Calculated properties

According to r2SCAN+SOC, γ-TiAl [P4/mmm] has a volume of 16.1 Å³/atom.
At the HSE12s level, Ag1 Au1 In4 [#164] (4 + 4 superlattice) shows a volume of 22.9 Å³/atom.
At the HSE06 hybrid DFT level, Ge1 Si1 Y1 [#191] (4 + 4 superlattice) shows a volume of 20.4 Å³/atom.
At the DFT (PBEsol) level, HfNi4Ag [F-43m] shows a volume of 12.7 Å³/atom.
Experimentally, CuInSe2 (I-42d) has a volume of 24.30 Å³/atom (293 K, diffraction). According to r2SCAN meta-GGA, CuAu-ordered CuInSe2 has a volume of 24.6 Å³/atom.
According to DFT (PBEsol), BaGa3Al [I4mm] has a volume of 22.3 Å³/atom.
At the DFT (PBEsol) level, Co2SiGe [Pm] (4 + 4 superlattice) shows a volume of 12.2 Å³/atom.
According to r2SCAN meta-GGA, Co1 Fe1 Ge1 Ru1 [#216] (1 + 1 superlattice) has a volume of 12.5 Å³/atom.